V₂PtS₆, two-dimensional (2D) nanosheet by vdW-DF2 => DOS near E_F (about ±0.4 eV) 0.239 states/eV per atom
cubic Pd₂Si (dipalladium silicide) in Fm-3m by DFT (r2SCAN) => lattice parameter a 5.685 Å
Cs6Li9SBr14 in Cm by PBEsol+SOC => computed widest DOS gap near the Fermi level E_F 2.763 eV, computed energy separation between the highest filled and lowest empty states 0.837 eV
tetragonal Al₂CoTi in P4/mmm, neutral Co on the Ti site (Co_Ti), 32 atoms/cell by DFT (r2SCAN) => DOS near E_F (about ±0.4 eV) 0.576 states/eV per atom, spin polarization near the Fermi level 4.92 %, net μ_spin per cell 6.289 μB, maximum local spin moment 1.765 μB
anti-ThCr2Si2-type BiLa₂O₂, Lu atom occupying a Bi lattice site (Lu_Bi), 1 in every 5 substituted by DFT (r2SCAN) => ⟨d⟩ from the doped site to its 20 NNs 3.886 Å, ΔV/V (per-atom volumes) 4.913 %
monoclinic Al₅As₃Sb₂ in Cm, Si atom occupying an As lattice site (Si_As) (site 1 of 2), 1 in every 15 substituted by DFT-PBEsol (remark: doubtful) => substitution energy E_sub 1.61 eV
trigonal Al₂TiSr₂BaO₉ in P-3m1 by MACE-MPA-0 (machine-learned potential) => bulk modulus B_0 157 GPa
trigonal Co₈HfMg₃ in P3m1 by N12 => DOS near E_F (about ±0.4 eV) 1.223 states/eV per atom, spin polarization near the Fermi level -39.52 %, maximum local spin moment 1.134 μB
triclinic Al₂AgCuS₂Te₂ in P1 by vdW-DF-cx (remark: doubtful: it includes the strain energy of another functional's geometry) => energy relative to the composition-weighted average of CuAlSTe and AgAlSTe in their Cc forms 7.073 meV/atom
tetragonal Al₃FeMn₂ in P4/mmm, Pb atom occupying an Al lattice site (Pb_Al) (13-fold site), 1 in every 12 substituted by PBEsol+DMFT => largest long-lived d-shell local moment in the paramagnetic state 2.790 μB, maximum instantaneous local moment of a d shell 3.126 μB
Ta2Se, neutral Ta vacancy (14-fold site) in a sheet, 54-atom cell by DFT (LDA) => DOS near E_F (about ±0.4 eV) 0.598 states/eV per atom
rhombohedral CsNbCl₆ (caesium hexachloroniobate(V)) in R-3m, Ti atom occupying a Nb lattice site (Ti_Nb), 1 in every 4 substituted by DFT (LDA) => computed widest DOS gap near the Fermi level E_F 1.789 eV, computed energy separation between the highest filled and lowest empty states 0.000 eV
(001) tetragonal Sn₆Co₄Y surface in I-42m, 9.3 Å thick by DFT-PBEsol => computed band gap E_g 0.00 eV
monoclinic Al₂PAs in C2/m, neutral Al vacancy (V_Al) (next to 2 Al, 2 As and 4 P), 32 atoms/cell by DFT-PBEsol (remark: doubtful) => DOS near E_F (about ±0.4 eV) 0.331 states/eV per atom
Ni3Cu in P4/mmm, (110) surface, 3.5 Å film by hybrid DFT (HSE06) (remark: doubtful: the run may have ended in a false, metastable or unconverged electronic or spin state) => work function 4.66 eV
(10-10) hexagonal In₃NiRh₂Mg₃ surface in P-62m, 19.6 Å thick by GAM => DOS near E_F (about ±0.2 eV) 0.473 states/eV per atom
trigonal Nb₂CSSe in P3m1, two-dimensional (2D) nanosheet, 2 layers thick by r2SCAN+rVV10 => DOS near E_F (about ±0.2 eV) 0.229 states/eV per atom
orthorhombic ZnLa₃O in Imma, neutral La on the Zn site (La_Zn), 30 atoms/cell by DFT (r2SCAN) => average outward displacement of the defect's nearest neighbors 0.032 Å, greatest distance moved by any host atom 0.121 Å
monoclinic SnSe (tin(II) selenide) in P2₁/m, two-dimensional (2D) nanosheet, 1L by EV93 (remark: doubtful: the cells may differ in a second way, such as a distortion that only some of them made, so their differences needn't come from the stated change) => electron affinity (EA) 2.63 eV; vs experimental value: SnSe (orthorhombic (GeS-type, Pnma)): electron affinity = 4.03 eV ((100) face, photoemission plus optical absorption)
monoclinic CuScBaSe₃ in P2₁/m by hybrid DFT (HSE06) => minimum atomic pair distance r_min 2.465 Å
trigonal Co₈MoNb₃ in P3m1, neutral N interstitial (Nᵢ), 36 atoms/cell by hybrid DFT (HSE06) => DOS near E_F (about ±0.4 eV) 0.426 states/eV per atom, spin polarization near the Fermi level 6.28 %, net μ_spin per cell 51.68 μB, maximum local spin moment 2.168 μB
Zr2TiIn in P4/mmm, Ta substituting for Zr, 1 in 16 by DFT (LDA) => DOS near E_F (about ±0.4 eV) 1.168 states/eV per atom
Si5C in Cmc21 by DFT-PBEsol => DOS near E_F (about ±0.4 eV) 0.110 states/eV per atom
tetragonal AlMn₂Mo in P4/mmm by DFT (r2SCAN) (remark: doubtful) => minimum optical phonon frequency ω_min at the Γ point (imaginary modes negative) 157.8 cm-1
tetragonal B₃As₂Sb in I-4m2, Si atom occupying an As lattice site (Si_As), 1 in every 10 substituted by hybrid DFT (HSE06) => computed widest DOS gap near the Fermi level E_F 1.308 eV, computed energy separation between the highest filled and lowest empty states 0.000 eV
Ag2TeI4 in I4/m, (100) surface, 12.0 Å film by hybrid DFT (HSE06) => electron affinity (EA) 4.83 eV
tetragonal Zn₄Pt₂Sr in P4₂/mnm by optB88-vdW (remark: doubtful: it includes the strain energy of another functional's geometry) => E_form -0.64 eV atom⁻¹
MgTi4N5 in Immm, (001) surface, 14.9 Å film by HISS (remark: doubtful: it includes the strain energy of another functional's geometry) => specific surface energy 3.30 J/m2
trigonal SnVS₂Se₂ in P-3m1, Bi atom occupying a Sn lattice site (Bi_Sn), 1 in every 4 substituted by HSE06+D3(BJ) (remark: doubtful: the run may have ended in a false, metastable or unconverged electronic or spin state) => DOS near E_F (about ±0.4 eV) 0.229 states/eV per atom, spin polarization near the Fermi level 30.90 %, net μ_spin per cell 4.011 μB, maximum local spin moment 1.592 μB
orthorhombic MoNbTa₂Se₈ in Imm2, P atom occupying a Se lattice site (P_Se) (site 4 of 4), 1 in every 16 substituted by HSE03 (remark: doubtful: the cells may differ in a second way, such as a distortion that only some of them made, so their differences needn't come from the stated change) => DOS near E_F (about ±0.4 eV) 0.410 states/eV per atom
(001) orthorhombic CrInO₃ surface in Pnma, 7.7 Å thick by DFT (r2SCAN) (remark: not the ground state) => valence band maximum below the vacuum level 5.15 eV
(100) monoclinic HfTlSe₂Cl surface in P2₁/m, 8.2 Å thick by r2SCAN+rVV10 => valence band maximum below the vacuum level 5.66 eV